Simulation summary

## MgCd2Zn5O8 (space group P3m1)
SevenNet-0 (machine-learned potential) results
volume per atom: 13 A^3/atom

## AuSn (space group Pm-3m)
MACE-MPA-0 (machine-learned potential) results
volume per atom: 23 A^3/atom
lab value: AuSn (P63/mmc): volume = 22.35 Å³/atom (diffraction)

## Cd2SSe (space group P3m1)
PBE results
volume per atom: 28 A^3/atom

## YCdInO4 (space group R3m)
r2SCAN results
volume per atom: 15 A^3/atom